- BaGe (#63): PW91 DOS near E_F (about ±0.2 eV) 0.306 states/eV per atom
- shandite-type Ni3Sn2S2 (#166), +2.4% axial strain in the [0001] direction: DFT (r2SCAN) DOS near E_F (about ±0.2 eV) 0.473 states/eV per atom, strain energy 3.790 meV atom⁻¹, applied uniaxial stress (σ > 0 for tension) 2.982 GPa
- Ge2SiC (#115), +3% (001) biaxial strain, out-of-plane dimension fixed: DFT-PBE DOS near E_F (about ±0.2 eV) 0.066 states/eV per atom, strain energy 20.56 meV atom⁻¹, half-trace of the in-plane stress tensor (compression negative) 6.163 GPa
- D019 Ti3Sn: BLYP DOS near E_F (about ±0.2 eV) 1.067 states/eV per atom
- CaPb3 (#221): DFT (LDA) DOS near E_F (about ±0.2 eV) 0.345 states/eV per atom
- Ti2AlN (P63/mmc), +1% biaxial strain in the (0001) plane: DFT (r2SCAN) DOS near E_F (about ±0.2 eV) 0.451 states/eV per atom, strain energy 2.729 meV atom⁻¹, half-trace of the in-plane stress tensor (compression negative) 3.432 GPa
- hexagonal TiB2: DFT-PBE DOS near E_F (about ±0.2 eV) 0.129 states/eV per atom
- AlB2-type ZrB2 (P6/mmm), +1% biaxial strain in the (10-10) plane: optB86b-vdW DOS near E_F (about ±0.2 eV) 0.104 states/eV per atom, strain energy 3.584 meV atom⁻¹, half-trace of the in-plane stress tensor (compression negative) 5.698 GPa
- AuBr (#63): r2SCAN+D4 DOS near E_F (about ±0.2 eV) 0.177 states/eV per atom, average electron speed at the Fermi level 3.437 10⁵ m/s
- PtCuAl (Imm2): DFT-PBEsol DOS near E_F (about ±0.2 eV) 0.288 states/eV per atom, average electron speed at the Fermi level 9.231 10⁵ m/s, Voigt–Reuss–Hill shear modulus 65.79 GPa, Hill-averaged Young's modulus 176.7 GPa, isotropic Poisson ratio (VRH) 0.343, polycrystalline longitudinal elastic wave velocity v_l 4.829 km s⁻¹
- epsilon-HfH2 (I4/mmm), -0.8% biaxial strain in the (001) plane: DFT-PBEsol DOS near E_F (about ±0.2 eV) 0.184 states/eV per atom, average electron speed at the Fermi level 4.711 10⁵ m/s, ħω_p (directional average) 3.980 eV, ħω_p,ab 3.933 eV, c-axis Drude plasma frequency 4.074 eV, direction-averaged ρλ 18.51 10⁻¹⁶ Ω m²
- AgIn3 (#164): DFT-PBE DOS near E_F (about ±0.2 eV) 0.443 states/eV per atom, average electron speed at the Fermi level 10.41 10⁵ m/s
- PtAg (#123), constrained to the PtZn lattice: DFT-PBE DOS near E_F (about ±0.2 eV) 0.825 states/eV per atom, average electron speed at the Fermi level 4.539 10⁵ m/s
- WTiC2 (P-4m2), on the lattice of WSiC2: DFT-PBEsol DOS near E_F (about ±0.2 eV) 0.413 states/eV per atom, average electron speed at the Fermi level 5.252 10⁵ m/s, ħω_p (directional average) 5.250 eV, ħω_p,ab 5.774 eV, c-axis Drude plasma frequency 4.000 eV, direction-averaged ρλ 10.04 10⁻¹⁶ Ω m²
- CsCl-type SiRu (#221): DFT-PBEsol DOS near E_F (about ±0.2 eV) 0.144 states/eV per atom, Voigt–Reuss–Hill shear modulus 120.1 GPa, Hill-averaged Young's modulus 315.0 GPa, C11 541.7 GPa, C12 146.0 GPa, C44 85.00 GPa
- B2 RhAl (#221): DFT-PBEsol DOS near E_F (about ±0.2 eV) 0.266 states/eV per atom, average electron speed at the Fermi level 5.701 10⁵ m/s, ħω_p (directional average) 4.912 eV, direction-averaged ρλ 17.05 10⁻¹⁶ Ω m²
- InGaSbP3 (#156): DFT-PBEsol DOS near E_F (about ±0.2 eV) 0.159 states/eV per atom
- hcp Ag (#194), P = 4.5 GPa: PBE+rVV10L DOS near E_F (about ±0.2 eV) 0.278 states/eV per atom, average electron speed at the Fermi level 13.43 10⁵ m/s, ħω_p (directional average) 9.117 eV, ħω_p,ab 9.134 eV, c-axis Drude plasma frequency 9.083 eV, direction-averaged ρλ 8.230 10⁻¹⁶ Ω m² [experimental value: Ag (Fm-3m) at ambient pressure: plasma energy 8.9 eV (Drude fit to optical data), plasma energy 9 eV, plasma energy 9.1 eV (Drude, interband term separate)]
- In (#139), +2% axial strain in the [100] direction: DFT (r2SCAN) DOS near E_F (about ±0.2 eV) 0.427 states/eV per atom, average electron speed at the Fermi level 15.62 10⁵ m/s, applied uniaxial stress (σ > 0 for tension) 0.141 GPa
- RhO2 (P42/mnm): vdW-DF-C09 DOS near E_F (about ±0.2 eV) 0.615 states/eV per atom
- rock-salt YAs (#225), -4.5% biaxial strain parallel to (001): optB86b-vdW DOS near E_F (about ±0.2 eV) 0.117 states/eV per atom, strain energy 76.96 meV atom⁻¹, half-trace of the in-plane stress tensor (compression negative) -12.67 GPa
- gamma TiAl, -2.4% axial strain in the [110] direction: DFT (r2SCAN) DOS near E_F (about ±0.2 eV) 0.803 states/eV per atom, average electron speed at the Fermi level 4.080 10⁵ m/s, ħω_p (directional average) 5.072 eV, direction-averaged ρλ 8.980 10⁻¹⁶ Ω m², strain energy 3.685 meV atom⁻¹, applied uniaxial stress (σ > 0 for tension) -2.750 GPa
- Pt2Ga3 (P-3m1), on the lattice of Pt2Cu3: DFT-PBE DOS near E_F (about ±0.2 eV) 0.212 states/eV per atom
- α-NiS (#194): PW91 DOS near E_F (about ±0.2 eV) 0.617 states/eV per atom